DFT results

We ran WC on HfZrN2 (space group No. 156) and found that its density of states within about 0.4 eV of the Fermi energy is 0.255 states/eV per atom.
When GeS (space group No. 63) is calculated with rev-vdW-DF2, the volume is 20.2 Å3/atom. Experiment gives GeS (Pnma) a volume of 20.48 Å³/atom (diffraction).
When 1T-NbTe2 (space group No. 164) is calculated with optB88-vdW (remark: without LO-TO splitting), the highest phonon wavenumber at q = 0 (without LO–TO splitting) is 245 cm^-1. As measured, NbTe2 (monoclinic distorted 1T, C2/m) has a highest zone-centre phonon of 254.1 cm⁻¹ (Raman spectroscopy).
We ran DFT-PBEsol on CuAu-ordered Ga2PAs and found that its softest optical mode frequency at q = 0 (negative if unstable) is 85.29 cm^-1.
We ran DFT-PBEsol on Al3Ta3N8 (space group Pm) (+0.75% biaxial strain in the (001) plane) and found that its longest center-to-vertex distance in the N coordination polyhedron is 2.184 angstrom and its (001) out-of-plane strain is -0.716 %.
When WMo (space group Cmmm) is calculated with DFT-PBEsol, the density of states within about 0.2 eV of the Fermi energy is 0.545 states/eV per atom and the average Fermi velocity is 7.664 10⁵ m/s.
We ran rigid-ion Morse (force field) on GeTi3O8 (space group No. 149) (-4.5% uniaxial strain parallel to [0001]) and found that its volume is 22.2 Å3/atom.
We ran hybrid DFT (HSE06) on Pb3Si3N8 (space group No. 6) and found that its calculated minimum vertical band gap is 1.345 eV.
When NaVS2 (space group No. 164) is calculated with DFT (r2SCAN), the largest atomic spin magnetic moment is 1.819 Bohr magnetons.
When CoAgTe4 (space group No. 10) (under biaxial strain of -0.75% in the (001) plane) is calculated with rev-vdW-DF2, the volume is 24.6 Å3/atom.
When corundum-type Mg4Ta2O9 (space group No. 165) is calculated with DFT-PBEsol, the calculated bandgap energy is 4.28 eV.
When Sc5InN6 (space group No. 10) is calculated with TPSS, the calculated minimum vertical band gap is 0.533 eV.
When PdNi4 (space group R-3m) (spins ferromagnetic) is calculated with PW91, the magnetic moment per atom is 0.56 μ_B/atom.
When PdNiSi2 (space group No. 11) (under biaxial strain of +2% in the (001) plane) is calculated with DFT-PBE, the density of states within about 0.2 eV of the Fermi energy is 0.308 states/eV per atom, the energy relative to the unstrained structure is 7.576 meV atom⁻¹ and the average in-plane stress (σ_xx + σ_yy)/2 (tensile > 0) is 4.310 GPa.
When SnGeSiN4 (space group No. 8) (under biaxial strain of +0.5% in the (001) plane) is calculated with DFT-PBEsol, the hole effective mass (harmonic mean over directions) is 0.650 m₀, the energy relative to the unstrained structure is 0.799 meV atom⁻¹ and the average in-plane stress (σ_xx + σ_yy)/2 (tensile > 0) is 2.671 GPa.
We ran PBE+D3 on bayerite H3AlO3 (space group No. 14) and found that its conduction-band effective mass is 0.43 m₀.
We ran HSE06@PBE on SnSe2 (space group No. 72) (uniaxial [100] strain of +1.5%, laterally clamped) (remark: doubtful: the k-points may have missed a band edge, or a crossing of bands) and found that its calculated minimum vertical band gap is 2.401 eV. Measurements on unstrained SnSe2 (CdI2 type, P-3m1) find a smallest direct gap of 1.62 eV (single crystal, 300 K, forbidden direct transitions, optical absorption edge).
When Mg4SSeTe2 (space group No. 111) (under biaxial strain of +1% in the (001) plane) is calculated with DFT (LDA), the volume is 27.7 Å3/atom.
When a sheet of SnS2 (+1% biaxial strain in its plane) is calculated with DFT-PBEsol, the electron affinity (EA) is 5.26 eV.
We ran DFT-PBEsol on BaSrZr2O6 (space group No. 38) (+2.4% uniaxial strain parallel to [001]) and found that its volume is 14.5 Å3/atom.
We ran DFT-PBEsol on Li6CuZn (space group P-6m2) and found that its formation energy per atom is 0.00 eV per atom.
We ran SCAN on a sheet of MoSSe and found that its calculated bandgap energy is 1.67 eV.
We ran DFT-PBE on C14 MgZn2 and found that its volume is 16.7 Å3/atom. As measured, MgZn2 (P63/mmc) has a volume of 16.23 Å³/atom (diffraction).
When Na6LiAgS4 (space group No. 12) is calculated with DFT-PBE (remark: doubtful: it includes the strain energy of another functional's geometry), the formation energy per atom is -1.07 eV per atom.